Computed values

LDA predicts that the (110) face of beta-gallium nitride (film thickness 8.0 Å) has a calculated lowest direct bandgap of 1.655 eV. When bulk GaN (zincblende, F-43m) is measured, the band gap is 3.3 eV (0 K, direct). PBE predicts that the (11-20) face of Ag2BaS2 in P-3m1 (film thickness 4.3 Å) has a calculated lowest direct bandgap of 1.355 eV. r²SCAN predicts that the (11-20) face of ordered InP0.5As0.5 in R3m (film thickness 8.5 Å) has a calculated lowest direct bandgap of 1.376 eV. r2SCAN+rVV10 predicts that a sheet of alpha-SnO in P4/nmm (2 layers) has a calculated lowest direct bandgap of 2.495 eV. Experimentally, bulk SnO (P4/nmm) has a smallest direct gap of 2.27 eV. PBEsol predicts that KHS in P21/m has a calculated lowest direct bandgap of 3.240 eV. HSE06 predicts that ordered In0.5Al0.5P in Pmn21 has a calculated lowest direct bandgap of 2.294 eV. As measured, In0.5Al0.5P (zincblende random alloy, F-43m) has a smallest direct gap of 2.6 eV (film, low-temperature optical absorption). HSE06 predicts that a nanosheet of CaCl6Mg2 in C2/m (layer count 1) has a calculated lowest direct bandgap of 7.100 eV. HSE06 gives a sheet of beta-GaSe in P63/mmc (2 layers) a calculated lowest direct bandgap of 2.426 eV. In the lab, bulk GaSe (P63/mmc) shows a smallest direct gap of 1.97 eV (powder, diffuse reflectance). PBE0@PBE predicts that a sheet of HfZrS6 in Pm (2 layers) has a calculated lowest direct bandgap of 2.687 eV. HSE06@PBE gives the (0001) surface of ilmenite-type MgGeO3 in R-3 (18.6 Å film) a calculated lowest direct bandgap of 5.396 eV. When bulk MgGeO3 (Pbca) is measured, the optical gap is 5.68 eV (polycrystal, 295 K, diffuse reflectance). PBEsol gives Cd2ZnTe3 in P3m1 a calculated lowest direct bandgap of 0.688 eV. PBE predicts that rock salt rubidium chloride in Fm-3m has a calculated lowest direct bandgap of 5.056 eV. In the lab, it shows a band gap of 8.2 eV (rocksalt, 80 K, direct, Γ15(3/2)-Γ1 interband threshold, optical absorption). HSE06 predicts that the (11-20) face of sodium lutetium sulfide in R-3m (film thickness 5.7 Å) has a calculated lowest direct bandgap of 2.836 eV. PBE predicts that a (11-20) surface slab of ordered Sc0.5Al0.5N (thickness ≈ 8 Å, indexed as {110} in the underlying cubic cell, In substituted for the outermost Al) has a calculated lowest direct bandgap of 0.501 eV. HSE06@PBE gives AlGa5N6 in P31m a calculated lowest direct bandgap of 3.565 eV. r²SCAN gives the (0001) face of alpha-quartz germanium dioxide in P3221 (film thickness 7.6 Å) a calculated lowest direct bandgap of 3.403 eV. Experimentally, bulk GeO2 (hexagonal, quartz type, P3121) has a band gap of 6.6 eV. HSE06@PBE gives a sheet of HfPtS4 in P2/m (2 layers) a calculated lowest direct bandgap of 1.990 eV. PBE predicts that the (110) face of chalcopyrite zinc tin phosphide in I-42d (film thickness 8.0 Å) has a calculated lowest direct bandgap of 1.182 eV. Experimentally, bulk ZnSnP2 (chalcopyrite, I-42d) has a band gap of 1.6 eV (direct, approximate value). PBE0@PBE predicts that a (100) surface slab of GeN2OSi (~10 Å thick, indexed on the ordered crystal's axes) has a calculated lowest direct bandgap of 5.290 eV. PBE+D2 predicts that the (110) face of indium antimonide (film thickness 11.4 Å) has a calculated lowest direct bandgap of 0.704 eV. When bulk InSb (zincblende, F-43m) is measured, the band gap is 0.18 eV (298 K). PBE gives the (11-20) face of AlAsGa2Sb2 in P3m1 (film thickness 6.4 Å) a calculated lowest direct bandgap of 0.420 eV. LDA gives the (10-10) face of ordered Sn0.5Ge0.5 in P63mc (11.2 Å layer with hydrogen surface passivation) a calculated lowest direct bandgap of 0.284 eV. HSE06 gives the (110) face of titanium dioxide (anatase) (film thickness 6.7 Å) a calculated lowest direct bandgap of 3.693 eV. In experiments on bulk TiO2 (anatase, I41/amd), the smallest direct gap is 3.5 eV. PBE+D2 predicts that a sheet of MoSeTe in P-3m1 (1 layer) has a calculated lowest direct bandgap of 1.316 eV.